compound; symmetry; system; experiment; functional; remark; result
RhNi; I4₁/amd; (100) face, 9.0-Å-thick slab; -; HSEsol; doubtful: the cells may be in different spin or electronic states, so their differences needn't come from the stated change; E_vac − EF 5.19 eV
InSb₂Te₃Se; Pm; -; -; MS1; doubtful: it includes the strain energy of another functional's geometry; formation energy from the elements -0.16 eV per atom
BaFe₂B₂O₇; R32; S-on-O substitution (S(O)) (2-fold site), 1-in-28 replacement; -; HSE06 hybrid DFT; not the ground state; "theoretical largest eigenvalue gap in the neighborhood of the Fermi level 2.970 eV; theoretical highest occupied to lowest unoccupied eigenvalue gap 2.970 eV; total magnetization of the cell 40 μ_B; largest single-site spin moment (m_max) 3.987 μ_B"
BaAu₆Si₈; R3̄; Ge-on-Si substitution (Ge(Si)) (6-fold site), 1-in-16 replacement; -; HSE06 hybrid DFT; -; N(E) within ~0.4 eV of EF 0.292 states/eV per atom
Ta₃WMo₂; P4/mmm; (110) face, 9.0-Å-thick slab; -; r2SCAN meta-GGA; -; E_vac − EF 4.72 eV
AgPdAl₃; P3m1; -; -; PET-MAD-S 1.6 (machine-learned potential); -; enthalpy of mixing ΔH_mix from the P3̄m1 end members Ag₂Al₃ and Pd₂Al₃ -31.41 meV atom⁻¹
Ca3N2; C2/m; (100) surface, 12.1 Å film; -; HSE06 hybrid DFT; -; "mean NN distance 2.377 Å; distance between the top and bottom atomic planes of the slab 11.10 Å; minimum interatomic distance 2.305 Å"
Ba₂Sr₂S₃O; I4/mmm; -; -; r2SCAN meta-GGA; -; "shear modulus (VRH average) 30.39 GPa; VRH Young's modulus 76.13 GPa; Voigt-Reuss-Hill Poisson ratio ν_VRH 0.253; polycrystalline longitudinal sound velocity 4.701 km s⁻¹; speed of sound (shear waves, polycrystal) 2.704 km s⁻¹; ΘD (elastic) 294.2 K"
TaSn₂; P3₂12; -; -; r²SCAN+SOC; -; N(E) within ~0.4 eV of EF 0.394 states/eV per atom
CsH; P63/mmc; -; CsH (Fm-3m): volume = 32.40 Å³/atom (diffraction); HSE06 hybrid DFT; -; mean atomic volume 32.0 Å3/atom
BaAs₃; C2/m; -; -; rVV10; doubtful: it includes the strain energy of another functional's geometry; formation energy from the elements -0.61 eV per atom
Ca₂NiCuSn₄; Amm2; -; -; BEEF-vdW; doubtful: it includes the strain energy of another functional's geometry; formation energy from the elements -0.36 eV per atom